crystal	symmetry	system	method	result	measured
cubic perovskite strontium titanium oxide	-	-	r2SCAN+rVV10	volume 12 Å³/atom	volume = 11.91 Å³/atom (diffraction)
monoclinic NbWMo2	Pm	biaxially strained by +2% in the (001) plane, cell otherwise fixed	PBEsol	mean distance to the nearest neighbour 2.741 Å; shortest distance from Mo to its first shell of neighbours 2.739 Å; longest distance from Mo to its first shell of neighbours 2.807 Å	-